DFT results

Calculations on a free-standing 2D crystal of MoSeTe (No. 160) (2 layers) with SevenNet-0+D3(BJ) (machine-learned potential) yield a cleavage energy of 0.58 J/m2. With DFT (PBEsol), we obtain for phosphorus on the carbon site (site 6 of 6) in MoSiC$_{2}$ (No. 156) (4.17% P) a density of states within about 0.4 eV of the Fermi level of 0.478 states/eV per atom. With LAK, we obtain for InCuS$_{2}$ (No. 40) a calculated band gap of 0.00 eV. In experiments on InCuS2 (chalcopyrite, I-42d), the band gap is 1.53 eV (single crystal, 300 K, spectroscopic ellipsometry). With DFT (PBEsol), we obtain for Pd substituting for Ni (site 2 of 2) in Fe2CoNi3B6 (Amm2) (1 in 6) a lattice constant a of 3.016 Å, a lattice constant b of 8.655 Å, a lattice constant c of 7.318 Å, a mean distance from the doped site to its 7 nearest neighbours of 2.203 Å and a change in volume per atom of 2.731 %.